CsMnPdCl5 (Imma) by GGA-PBE -> largest atomic magnetic moment 4.26 Bohr magnetons, saturation magnetization 0.00 T, energy change from FM to the most stable non-FM ordering -44 meV per magnetic atom
Al3Na3Sb4 (I-43d) by r²SCAN -> V/N 25.4 Å³ per atom
scandium niobate (ScNbO4) (I41md) by r²SCAN -> V/N 11.9 Å³ per atom
lead monoxide (PbO) (Pmn21) by r²SCAN+rVV10 -> bulk modulus B 27 GPa; vs experiment: PbO (massicot, Pbcm): bulk modulus 22.7 GPa (single crystal, isothermal, single-crystal XRD compression)
aluminum oxide hydroxide (AlO(OH)) (P21) by r²SCAN+rVV10 -> E_exf per unit area 29.0 meV/Å²
NbS2IBr (P-1) by HSE -> computed smallest direct band-gap energy Eg,dir 2.30 eV
HfZr2O5Te (Pmmn) by r²SCAN+rVV10 -> computed minimum vertical gap of the isolated monolayer minus its band gap 0.30 eV, monolayer ionization potential 5.44 eV, vacuum level difference across the freestanding monolayer 0.00 eV, computed bulk-to-monolayer band-gap widening 0.15 eV, areal magnetization of an isolated monolayer 0 μB per nm²
Re2YSiC (Cmcm) by GGA-PBE -> magnetic moment 0.00 μB per atom
NdKSiS4 (P21) by r²SCAN+rVV10 -> V/N 25.0 Å³ per atom
AlLiCs2F6 (Fm-3m) by r²SCAN+rVV10 -> ΔEf -3.44 eV/atom
CuTlSe (Cmcm) by r²SCAN -> V/N 27.1 Å³ per atom
Bi3Ca3Na2 (P63/mcm) by GGA-PBE -> calculated density 4.97 g/cm3, energy relative to competing phases 48 meV/atom, cohesive energy 2.60 eV/atom, total DOS at the Fermi energy 0.81 per eV per atom
M'-thulium tantalate by HSE (remark: 4f moments left out) -> magnetic moment 0.00 μB per atom
NiMnO5As (C2/c) by r²SCAN+U -> calculated density 4.82 g/cm3, energy relative to competing phases 19 meV/atom
MnKTe2 (I-4m2) by r²SCANh -> ΔEf -0.78 eV/atom
LaMgAlTe4 (I222) by r²SCAN -> magnetic moment 0.00 μB per atom
CrGeSbO6 (P42nm) by PBEsol+DMFT at 600 K, paramagnetic -> largest unscreened (instantaneous) local moment along one axis within DMFT 3.08 Bohr magnetons, maximum persistent local moment μ_loc (one Cartesian component, paramagnetic DMFT) 2.9 Bohr magnetons, PM-phase electronic gap within DMFT 2.7 eV
cubic barium chloride by r²SCAN0 -> V/N 32.8 Å³ per atom; vs experiment: volume 32.95 Å³/atom (diffraction)
FeMnAs (P-62m), transition: Curie by PBE force theorem, Monte Carlo -> magnetic ordering temperature TC (force theorem) 818 K
Gd4CON2 (R-3m) by r²SCAN (remark: the magnetic order is undecided) -> largest atomic magnetic moment 6.94 Bohr magnetons, saturation magnetization 0.00 T, magnitude of the spin polarization at the Fermi level 0.0 %, energy change from FM to the most stable non-FM ordering -3 meV per magnetic atom
AlCr2AsO8 (Imm2) by r²SCAN -> calculated density 5.03 g/cm3, cohesive energy 5.17 eV/atom, total DOS at the Fermi energy 0.111 per eV per atom
BiHgOBr2 (C2/m) by HSE -> computed band gap Eg 2.81 eV
Hg3Rb (P63/mmc) by r²SCAN -> V/N 33.3 Å³ per atom
PbPd2Mg (Fm-3m) by r²SCAN -> mismatch between the occupied Pd d states and those of Cu 0.14 eV
FeMo2O4 (C2/m) by r²SCAN+U -> calculated density 5.99 g/cm3, energy relative to competing phases 83 meV/atom
Fe2CuCaBa2F14 (C2/c) by r²SCAN+U -> ΔEf -3.28 eV/atom
LuCrO3 (Pnma) by HSE -> HSE06 band gap reduction on ferromagnetic spin alignment 0.31 eV, Eg (HSE06, FM) 4.15 eV
NiMnAc2O6 (Fm-3m) by r²SCAN+U -> ΔEf -2.84 eV/atom
Bi2Sn (P-3m1) by r²SCAN -> ΔEf 0.04 eV/atom
A15 Ta3Sb by GGA-PBE -> magnetic moment 0.00 μB per atom
YMnNi (P21/m) by r²SCAN -> calculated density 6.01 g/cm3, cohesive energy 4.25 eV/atom, total DOS at the Fermi energy 0.529 per eV per atom
Ir3Se2Br5 (P3) by HSE -> computed band gap Eg 1.96 eV